Simulation summary

| Crystal | Space group | System | Method | Remark | Result | experiment |
|---|---|---|---|---|---|---|
| ordered In0.2Ga0.6Al0.2P | Cm | keeping the InGa3AlAs5 lattice | PBE | - | electron effective mass 0.04 m0 | - |
| zinc silicate phase II | - | +1.5% equibiaxial strain in (001) | PBEsol | - | calculated direct band gap 2.781 eV | unstrained Zn2SiO4 (willemite, R-3): band gap = 5.4 eV |
| La2Cr2O7 | Cc | - | PBE+U | - | cell volume per atom 13 A^3/atom | - |
| Fe4CoPdNi2 | Amm2 | +4.5% biaxial strain in the (001) plane, other dimensions held | PBEsol | - | avg. NN distance rNN 2.520 Å; shortest Fe nearest-neighbour distance 2.509 Å; maximum first-shell Fe–neighbour separation r_max 2.745 Å | - |
| ZrTiC2 | C2/m | - | PET-OMAD-S (machine-learned potential) | - | VRH shear modulus G 153.3 GPa; E_Hill 375.5 GPa; Poisson's ratio νH in the Hill approximation 0.224; longitudinal acoustic velocity (polycrystalline average) 8.507 km s⁻¹; polycrystalline transverse sound velocity 5.071 km s⁻¹; Debye characteristic temperature from elastic data 743.5 K | - |
| KPbCl3 | Pm-3m | - | SevenNet-l3i5 (machine-learned potential) | - | enthalpy of formation -1.5 eV/atom | - |
| Cu2Sb2Se5 | - | two-dimensional (2D) nanosheet, biaxial strain ε∥ = -2% | SevenNet-0 (machine-learned potential) | - | strain energy per atom 4.291 meV atom⁻¹; avg. in-plane σ2D (tension > 0) -2.410 N/m | - |
| BiSbSeTe2 | R3m | +2.4% strain along [0001], no Poisson relaxation | HSE06@PBE | - | calculated direct band gap 0.196 eV | - |
| ordered GaSe0.5S0.5 | - | two-dimensional (2D) nanosheet, biaxial strain ε∥ = +1% | r2SCAN | doubtful | ionization potential (IP) 6.4 eV | - |
| Ba2TiNbO6 | P4/mmm | - | MACE-MPA-0 (machine-learned potential) | - | cell volume per atom 14 A^3/atom | - |
| Y2In3BN6 | Cm | - | PET-MAD-S 1.6 (machine-learned potential) | without LO-TO splitting | highest-frequency Γ mode without LO–TO splitting 1380 1/cm | - |
| In8Te2Se3S3 | Cm | - | PET-OMat-S+D3(BJ) (machine-learned potential) | - | bulk modulus 26 GPa | - |
| MgZnO2 | P3m1 | at 5 GPa | HSE06@PBE | - | calculated Eg 3.7 eV | MgZnO2 (alloy, P63mc): band gap = 4.5 eV (film) |
| RuCo2NiSi8 | Cm | +2% strain along [001], no Poisson relaxation | r2SCAN | - | density of electronic states g(E) within roughly 0.4 eV on either side of the Fermi level 0.329 states/eV per atom | - |
| CuZr | Cm | - | LDA | - | density of electronic states g(E) within roughly 0.2 eV on either side of the Fermi level 1.060 states/eV per atom | - |
| rhombohedral bismuth ferrite | - | +3% strain along [0001], no Poisson relaxation | LDA+U | not the ground state | max. atomic spin moment ms 4.115 μB | unstrained BiFeO3 (R3c): ordered moment = 3.75 μB (for Fe) |